DFT results

| Crystal | Space group | Case | Theory | Remark | Result | experimental value |
|---|---|---|---|---|---|---|
| tetragonal rutile stannic oxide | - | substitutional sodium impurity at the tin site, x_Na = 12.5% | r2SCAN | - | total spin moment per cell 3 Bohr magnetons; largest on-site spin moment 0.514 Bohr magnetons | - |
| SrAuBiSe3 | P21/m | (110) surface, 10.8 Å film | HSE06 | doubtful: it includes the strain energy of another functional's geometry | surface energy σ 0.51 J m-2 | - |
| skutterudite CeRu4P12 | - | - | B3LYP | - | calculated maximum gap around the Fermi energy 1.333 eV; calculated gap between the highest occupied and lowest unoccupied levels 1.333 eV | band gap = 0.09 eV (filled skutterudite, resistivity) |
| La5Sb3Br | P6_3/mcm | neutral antimony antisite on the bromine site, 36-site supercell, all Δμ = 0 relative to the elemental phases | PET-OMat-S (machine-learned potential) | - | defect formation enthalpy ΔH_f 1.44 eV | - |
| TaMo3 | P4/mmm | neutral Ta-on-Mo antisite (next to 8 Mo), 32-atom cell | HSE06 | - | density of states within about 0.4 eV of the Fermi energy 0.408 states/eV per atom | - |
| Cr3Si-type Mo3Sn | - | substitutional titanium impurity at the tin site, on 1 of 8 sublattice sites | mBEEF | doubtful: it includes the strain energy of another functional's geometry | substitution energy -0.40 eV | - |
| 211 MAX phase Ta2AlC | - | substitutional cobalt impurity at the aluminum site, on 1 of 8 sublattice sites | r2SCAN | - | density of states within about 0.4 eV of the Fermi energy 0.352 states/eV per atom; spin polarization ratio near the Fermi energy -9.62 %; total spin moment per cell 2.225 Bohr magnetons; largest on-site spin moment 2.008 Bohr magnetons | - |
| yttrium tin antimonide Y2Sn3Sb | I4_1/amd | - | PBEsol | - | density of states within about 0.4 eV of the Fermi energy 0.384 states/eV per atom | - |
| calcium titanium tungsten oxide CaTi2WO8 | C2/m | - | HISS | - | calculated bandgap energy 4.24 eV | - |
| USiS (100) | P4/nmm | film thickness 7.4 Å | PBEsol | - | work function φ 3.75 eV | - |
| PbCdSTe | R3m | - | AM05 | - | calculated E_g (direct) 0.940 eV | - |
| cobalt platinum nickel silicide CoPt4Ni3Si4 | Pm | neutral silicon-site vacancy (next to 2 Co, 4 Ni and 3 Pt), 24-site supercell, all Δμ = 0 relative to the elemental phases | HSE06 | doubtful: it includes the strain energy of another functional's geometry | defect formation enthalpy ΔH_f 3.44 eV | - |
| barium lead hafnium oxide BaPbHf2O6 | Imm2 | - | HSE06 | - | E_f -3.11 eV atom⁻¹ | - |
| PtNiZn3 intermetallic | C2/c | - | r²SCAN+rVV10 | - | density of states within about 0.2 eV of the Fermi energy 0.284 states/eV per atom | - |
| laitakarite (Bi4Se3) | - | substitutional tellurium impurity at the selenium site (3-fold site), on 1 of 12 sublattice sites | SCAN+rVV10 | - | substitution energy 0.25 eV | - |
| Pt4SSe4Te3 | Cm | neutral sulfur antisite on the platinum site (next to 5 Se and 1 Te), 24-site supercell, all Δμ = 0 relative to the elemental phases | HSE06 | doubtful: it includes the strain energy of another functional's geometry | defect formation enthalpy ΔH_f 2.94 eV | - |
| boron monoselenide | R3m | nanosheet, 2 monolayers | rVV10 | - | calculated E_g (direct) 2.885 eV | - |
| Ag7Al3 intermetallic | Pmm2 | (110) surface, film thickness 4.7 Å | r2SCAN | - | surface energy σ 0.80 J m-2 | - |
| ScSeCl | Pmmn | nanosheet, 1-layer-thick film | EV93 | - | calculated E_g (direct) 1.816 eV | - |
| TiPtCu4 intermetallic | F-43m | substitutional scandium impurity at the titanium site, on 1 of 4 sublattice sites | PBEsol+DMFT | - | largest lasting magnetic moment of any d shell in the paramagnetic regime 0.113 Bohr magnetons; largest instantaneous d-shell moment m_inst 1.652 Bohr magnetons | - |
| cobalt disulfide | Pa-3 | - | PBEsol | - | net magnetic moment μ 0.28 Bohr magnetons per atom | saturation moment per atom = 0.3 μB (cubic pyrite) |
| Ti2PtCuAl2 intermetallic | P-6m2 | (11-20) surface, film thickness 4.3 Å | HSE06 | - | work function φ 4.63 eV | - |
| palladium selenide Pd3Se | I-4 | (110) surface, film thickness 14.3 Å | HSE06 | - | density of states within about 0.2 eV of the Fermi energy 0.297 states/eV per atom | - |
| LiAg3Cl4 | I-42m | (100) surface, 8.7 Å film | HSE06 | - | ionization potential 8.10 eV | - |